Computed values

formula; symmetry; system; method; remark; work function [eV]; lab value
lautite (CuAsS); Pnma; (001) surface, 8.0 Å film; r²SCAN; -; 5.0; -
hcp Fe; P63/mmc; (10-11) surface, 11.2 Å film; GGA-PBEsol; doubtful; 5.1; Fe (α, Im-3m): work function 4.5 eV (thermionic)
fcc palladium (110); -; 9.6 Å film; r²SCAN; -; 4.9; work function 5.2 eV ((110) face)
Co3NiCu2 (100); C2/m, monoclinic; 6.2 Å film; LDA; -; 5.2; -